DFT results

ceria (CeO2) (Fm-3m), (111) surface, 9.3 Å film | HSE06 | ionization energy: 7.23 eV; vs measured: CeO2 (Fm-3m): ionisation energy = 7.7 eV (film, (111) face, photoelectron spectroscopy)
ZrSiC2 (R3m, no. 160), (11-20) surface plane, 6.6 Å film | LDA | ionization energy: 3.91 eV
In2AlP2Sb (Imm2), (010) surface, 4.3 Å film | r2SCAN+D4 | ionization energy: 4.67 eV
CuPt-ordered In0.5Ga0.5As, (11-20) surface plane, 6.3 Å film | HSEsol | ionization energy: 5.40 eV
rutile (titanium dioxide), (100) surface plane, 6.9 Å film | PW91 | ionization energy: 7.86 eV; vs measured: TiO2 (P42/mnm): ionisation energy = 7.36 eV (single crystal, (001) face, photoelectron spectroscopy)
ordered Cd0.5Zn0.5Te (R3m, no. 160), (11-20) surface plane, 9.0 Å film | r2SCAN+D3(BJ) | ionization energy: 5.57 eV
α-germanium monosulfide, 2D slab, 1 layer | HSE06 | ionization energy: 5.46 eV; vs measured: GeS (orthorhombic layered, Pnma): ionisation energy = 5.74 eV (XPS)
InAlP2 (P-4m2), (100) surface, 10.0 Å film | optB86b-vdW | ionization energy: 5.43 eV